DFT results

tetragonal ordered Hf0.25Zr0.75O2 (I-42m), at p = 12 GPa / DFT (PBEsol) / volume 10.5 Å3/atom
rhombohedral Bi2SeTe2 (R3m) / PET-OMAD-S+D3(BJ) (machine-learned potential) / B_0 47 GPa [lab value: Bi2SeTe2 (alloy, R-3m): bulk modulus 38.3 GPa (synchrotron powder diffraction)]
HfNbTi2O8 (C222) / DFT (PBE) / ΔH_f -3.02 eV/atom
tetragonal Ni3Co3FeMn (P4mm), -1% [110] uniaxial strain / MEAM (force field) / volume 11.2 Å3/atom
trigonal ordered AlSe0.25S0.75 (P3m1) / DFT (PBEsol) (remark: doubtful: it includes the strain energy of another functional's geometry) / ΔH_f -0.85 eV/atom
AlB2-type HoB2, (0001)-plane biaxial strain: +1% / DFT-LDA / magnetization M 1.38 μ_B/atom [lab value: unstrained HoB2 (P6/mmm): saturation moment per atom 3.003 μB (single crystal, 2 K, SQUID magnetization at 5 T along the easy axis)]
triclinic CsSb2Se4 (P-1), (001)-plane biaxial strain: +3% / DFT (PBEsol) / volume 30.9 Å3/atom
trigonal BaSb2O6 (P-31m) / r2SCAN meta-GGA (remark: without LO-TO splitting) / ω_max(Γ) 661 1/cm